Calculated properties

Experimentally, ThAs (Fm-3m) has a bulk modulus of 118 GPa (high-pressure X-ray diffraction). With PET-MAD, Reuss's bound at 300 K, on a structure that the potential relaxed and DFT didn't, we obtain for ThAs [Fm-3m] a Reuss-averaged bulk modulus BR at 300 K (ML potential) of 94.7 GPa.

Calculations on LiMnSb [P4/nmm] with HSE06 yield a computed minimum vertical gap between the valence and conduction bands of 1.54 eV.

Calculations on TlTiS2 [P-3m1, no. 164] with linear response in r2SCAN yield an electron-phonon coupling parameter λel-ph of 0.68.

Calculations on LuHf2Rh2Sb3 [Imm2] with r²SCAN yield a formation energy per atom of -0.96 eV atom⁻¹.

With r²SCAN, we obtain for C15 yttrium dialuminide a hyperbolic bandwidth of 0.00 eV, a CIE 1976 a,b chroma of 7, a lightness L* of 84, a CIELAB red–green component of -3, a yellowness (b*) of 7 and a lowest plasma energy ħω_p over all polarisations of 3.74 eV.

With a learned potential, which relaxed it where DFT didn't, we obtain for Mg4Rh8As3 [Pm-3m, no. 221] a MLIP-relaxed volume of 14.36 Å3/atom, a formation energy (MLIP relaxation, no DFT) of -0.399 eV atom⁻¹ and an energy above the convex hull after relaxation with a machine-learned potential alone of 177 meV/atom.

Calculations on silver hexacyanocobaltate(III) [P-31m, no. 162] with r2SCAN, of the electrons alone, at long wavelengths yield a refractive index n of 1.803 and a birefringence of 0.138.

Calculations on ThSiTe [I4/mmm, no. 139] with r2SCAN+rVV10 yield a magnetic moment of 0.00 μB/atom.

Calculations on potassium monoxide [P-62m, no. 189] with r²SCAN yield a computed E_gap of 2.67 eV.

With r²SCAN, we obtain for NaDyTi2O6 [Pmn21] a mass density of 5.72 g/cm3 and an E_compound − E_competing phases of 28 meV/atom.

Calculations on SbB3O6 [C2, no. 5] with r2SCAN+rVV10 yield a maximum phonon frequency ω_max at the Gamma point (no NAC) of 1478 cm^-1, a differential Raman cross-section per unit volume of the most intense peak between 120 and 400 cm⁻¹ of 46.3 10⁻⁹ per cm and steradian, a total Raman scattering efficiency in the 120–400 cm⁻¹ range (excluding LO modes) of 191.2 10⁻⁹ per cm and steradian and an area of the dominant Raman band in the 120–400 cm⁻¹ window normalised to the whole-spectrum area of 12 %.

With r²SCAN, we obtain for PuCo6Ni6B6 [R-3m, no. 166] a formation energy per atom of -0.29 eV atom⁻¹.

As measured, Hg2P2Se6 (monoclinic, C2/c) has a density of 6.2 g/cm³ (calculated from X-ray cell). Calculations on Hg2P2Se6 [R-3, no. 148] with HSE06+D3 yield a computed minimum vertical gap between the valence and conduction bands of 1.70 eV, a computed E_gap with SO coupling of 1.62 eV, a mass density of 6.51 g/cm3 and an E_compound − E_competing phases of -33 meV/atom.

Experiment gives Li2MoO4 (R-3) a formation enthalpy of -363.36 kcal/mol (298 K). With r²SCAN, we obtain for dilithium molybdate [I-4, no. 82] a formation energy per atom of -2.27 eV atom⁻¹.

Calculations on BaMgBi2 [I4/mmm, no. 139] with r2SCAN+rVV10 yield an energy width ΔE of the transparent range above the lowest plasmon resonance of 0.00 eV, a hyperbolic bandwidth of 1.21 eV, a CIE 1976 a,b chroma of 13, a lightness L* of 62, a CIELAB red–green component of -2 and a yellowness (b*) of -13.

With DD-RSH-CAM with spin-orbit coupling, we obtain for FrLaO2 [P63/mmc, no. 194] a computed E_gap of 5.20 eV.